First-principles data

In experiments on NaAlGe (P4/nmm), the volume is 21.46 Å³/atom (diffraction). According to PW91, sodium aluminum germanide (NaAlGe) [P4/nmm] has an average volume per atom of 21.8 Å³/atom.
At the PBEsol level, AlB2-type B₂Nb shows an average volume per atom of 9.1 Å³/atom.
At the LAK level, AlB2N2P [P3m1] (-1.5% biaxial strain in the (0001) plane) shows an average volume per atom of 9.4 Å³/atom.
As measured, OZn (P63mc) at ambient pressure has a volume of 11.90 Å³/atom (293 K, diffraction). According to RPBE, B3 OZn (at 10 GPa) has an average volume per atom of 11.9 Å³/atom.